{"formula": "LaOCl", "sg": "P4/nmm", "xc": "PBEsol", "remark": "without LO-TO splitting", "highest optical phonon frequency at Γ [cm^-1]": 461}
{"formula": "YSc2GaN4", "sg": "R3m", "xc": "PET-MAD-S 1.6+D3(BJ) (machine-learned potential)", "remark": "without LO-TO splitting", "highest optical phonon frequency at Γ [cm^-1]": 682}
{"formula": "anatase (TiO2)", "case": "ε_biax = -2% in the (110) plane", "xc": "PBEsol", "remark": "without LO-TO splitting", "highest optical phonon frequency at Γ [cm^-1]": 635, "expt.": "unstrained TiO2 (anatase, I41/amd): highest zone-centre phonon 639 cm⁻¹ (powder, Raman)"}
{"formula": "ordered Ga0.75Al0.25", "sg": "I4/mmm", "case": "at 8 GPa", "xc": "PET-OMat-S (machine-learned potential)", "remark": "without LO-TO splitting", "highest optical phonon frequency at Γ [cm^-1]": 231}
{"formula": "AuCl", "sg": "P6_3mc", "xc": "MACE-MPA-0+D3(BJ) (machine-learned potential)", "remark": "without LO-TO splitting", "highest optical phonon frequency at Γ [cm^-1]": 304}
{"formula": "fluorite HfO2", "xc": "PBE", "remark": "without LO-TO splitting", "highest optical phonon frequency at Γ [cm^-1]": 568, "expt.": "HfO2 (P21/c): highest zone-centre phonon 773 cm⁻¹ (Raman scattering)"}
{"formula": "InGa2AlO6", "sg": "Cm", "xc": "MACE-MPA-0 (machine-learned potential)", "remark": "without LO-TO splitting", "highest optical phonon frequency at Γ [cm^-1]": 740}
{"formula": "WMo2", "sg": "P-3m1", "case": "+2.4% strain along the [0001] axis, no transverse cell relaxation", "xc": "PET-OMAD-S (machine-learned potential)", "remark": "without LO-TO splitting", "highest optical phonon frequency at Γ [cm^-1]": 224}